DFT-r2SCAN run on AlInGa6Sb6As2 [Imm2, No. 44], ε_[010] = -2.4%, uniaxial finished: cell volume per atom = 28 Å3/atom
DFT-PBEsol run on Ru3CoAl6 [P3m1, No. 156], ε_[1-100] = +1%, uniaxial finished: mean density of states in a window of roughly ±0.2 eV centred on E_F = 0.508 states/eV per atom, ΔE vs. the undeformed cell = 0.780 meV per atom, uniaxial stress (+ tensile, − compressive) = 1.694 GPa
MACE-MPA-0 (machine-learned potential) run on BaSrZrTiO6 [Pmm2, No. 25], biaxially strained by +4.5% in the (001) plane finished: ΔE vs. the undeformed cell = 46.01 meV per atom, average in-plane stress (tensile positive) = 10.83 GPa
GW (G₀W₀@PBE) run on cinnabar-type HgSe [P3121], +4.5% biaxial strain in the (10-10) plane, other dimensions held finished: calculated VBM–CBM gap = 1.5 eV [experiment: unstrained HgSe (F-43m): band gap 0.0 eV (zero-gap material)]
DFT-PBEsol run on ScAl3N4 [P-43m] finished: average electron effective mass = 0.68 m0
SCAN run on GePb2C3 [C2/m, No. 12] finished: mean density of states in a window of roughly ±0.4 eV centred on E_F = 0.330 states/eV per atom
DFT-HSE06 run on SrTiO3 [P4mm, No. 99] finished: calculated E_g (direct) = 3.676 eV [experiment: SrTiO3 (Pm-3m): smallest direct gap 3.85 eV (spectroscopic ellipsometry at room temperature)]
rev-vdW-DF2 run on PdReSe4 [P3m1], at 0.5 GPa finished: mean density of states in a window of roughly ±0.2 eV centred on E_F = 0.662 states/eV per atom, degree of spin polarisation around E_F = 62.37 %, highest spin magnetic moment among all atomic sites = 0.811 Bohr magnetons
DFT-r2SCAN run on Sn2GeSi2 [Imm2] finished: formation energy from the elements = 0.1 eV per atom
DFT-r2SCAN run on AlGaO3 [R3c, No. 161], biaxially strained by +2.4% in the (0001) plane (remark: without LO-TO splitting) finished: highest phonon wavenumber at q = 0 (without LO–TO splitting) = 695 cm-1
DFT-r2SCAN run on InGaS2, 2D sheet, strained +0.5% along both in-plane axes (remark: without LO-TO splitting) finished: highest phonon wavenumber at q = 0 (without LO–TO splitting) = 331 cm-1
PET-OMAD-S (machine-learned potential) run on RuC2 [Pmmn] finished: Debye temperature from elastic constants = 696.9 K
DFT-r2SCAN run on ZrSiC2 [P6_3mc, No. 186] (remark: without LO-TO splitting) finished: highest phonon wavenumber at q = 0 (without LO–TO splitting) = 844 cm-1
DFT-PBEsol run on hcp Mg, biaxially strained by +3% in the (10-10) plane (remark: without LO-TO splitting) finished: highest phonon wavenumber at q = 0 (without LO–TO splitting) = 235 cm-1 [experiment: unstrained Mg (hcp, P63/mmc): highest zone-centre phonon 7.23 THz (290 K, Γ3+ mode, from force-constant fit to measured phonon data)]
DFT-HSE06 run on Ge3Si [P-4m2, No. 115] finished: calculated VBM–CBM gap = 0.8 eV
DFT (LDA) run on In2GaSb3 [P3m1], +1% biaxial strain in the (0001) plane finished: ΔE vs. the undeformed cell = 2.051 meV per atom, average in-plane stress (tensile positive) = 0.977 GPa
MS2 run on tetragonal KNbO3 finished: calculated E_g (direct) = 2.476 eV
DFT-PBEsol run on HfTiSiGe [Pm, No. 6], biaxially strained by -1% in the (001) plane finished: longest Hf bond length in the first coordination shell = 2.859 Å, strain component in the direction normal to (001) = 0.983 %
GFN1-xTB (tight binding) run on 3R-MoS2 [R3m, No. 160], at 4 gigapascals (remark: doubtful: it relaxed to a cell whose proportions differ from the given one's by over 8%) finished: wavenumber of the lowest-lying optical phonon at the Brillouin zone centre (negative if imaginary) = 249.9 cm-1
DFT-PBEsol run on MgPb2S2Se [Imm2], -1.5% biaxial strain in the (001) plane (remark: doubtful) finished: harmonic average of the effective mass of holes over crystal directions = 0.283 m0
DFT-PBE run on wurtzite InP [P6_3mc, No. 186] finished: calculated VBM–CBM gap = 0.5 eV [experiment: InP (P63mc): band gap 1.42 eV (nanostructure, 300 K, photoluminescence)]
DFT-PBE run on RuMo4 [I4/mmm, No. 139] finished: mass density = 10.28 g/cm3, mean nearest-neighbour distance = 2.706 Å, unit-cell parameter a = 2.706 Å, c lattice constant = 21.38 Å, average nearest-neighbor distance at the 12-coordinate Ru site = 2.715 Å
PET-OMAD-S (machine-learned potential) run on Li2Ga5 [P4/mbm] finished: C44 = 15.95 GPa, polycrystalline Poisson's ratio ν (Hill average) = 0.322, isotropic aggregate V_P = 3.743 km s⁻¹, polycrystalline transverse sound velocity = 1.917 km s⁻¹, Debye temperature from elastic constants = 253.3 K
DFT-PBEsol run on ScAl3O6 [R3, No. 146] finished: average electron effective mass = 2.37 m0
DFT-PBE run on PtPd2 [I4/mmm] finished: unit-cell parameter a = 2.788 Å, c lattice constant = 11.86 Å, mass density = 14.69 g/cm3, mean nearest-neighbour distance = 2.788 Å, min. Pt–1NN distance = 2.788 Å, longest Pt bond length in the first coordination shell = 2.793 Å
DFT-PBE run on InGaTe2, 2D sheet finished: wavenumber of the lowest-lying optical phonon at the Brillouin zone centre (negative if imaginary) = 37.00 cm-1
DFT-PBE run on NbVN2 [P-6m2, No. 187] finished: mean density of states in a window of roughly ±0.4 eV centred on E_F = 0.337 states/eV per atom
DFT-PBEsol run on Y2ScAlN4 [R3m, No. 160], under +4.5% shear between [1-100] and [11-20] (remark: doubtful: the gap is so narrow that the bands may be crossed or inverted) finished: calculated VBM–CBM gap = 0.1 eV
PBE+D3(BJ) run on zincite (ZnO) finished: cell volume per atom = 12 Å3/atom [experiment: volume 11.80 Å³/atom (diffraction)]
DFT-r2SCAN run on CsPbBrCl2 perovskite [P4/mmm, No. 123], biaxially strained by -3% in the (100) plane finished: harmonic average of the effective mass of holes over crystal directions = 0.168 m0, ΔE vs. the undeformed cell = 15.15 meV per atom, average in-plane stress (tensile positive) = -2.171 GPa
DFT-PBEsol run on AuSn2 [Fm-3m, No. 225] finished: mean density of states in a window of roughly ±0.2 eV centred on E_F = 0.531 states/eV per atom, average v_F = 9.644 10⁵ m/s
DFT-PBE run on Pt3In3Sn2 [Pmm2, No. 25] finished: mean density of states in a window of roughly ±0.2 eV centred on E_F = 0.341 states/eV per atom